GW (G₀W₀@PBE) run on h-boron nitride (space group P6_3/mmc), +3.38% [1-100]/[11-20] shear strain finished: calculated bandgap energy = 5.06 eV [measured: unstrained BN (hexagonal, P63/mmc): band gap = 6.4 eV (approximate)]
HSE03 run on half-Heusler TaFeSb finished: calculated bandgap energy = 1.42 eV [measured: band gap = 0.53 eV (room-temperature FTIR reflectance)]
optB88-vdW run on YInAlN3 (space group Imm2), 4 GPa finished: calculated bandgap energy = 1.47 eV
PBEsol run on SbAs (space group R3m), +1.5% shear strain between [11-20] and [0001] finished: calculated bandgap energy = 0.00 eV [measured: unstrained SbAs (R3m): band gap = 0 eV (metallic, no gap)]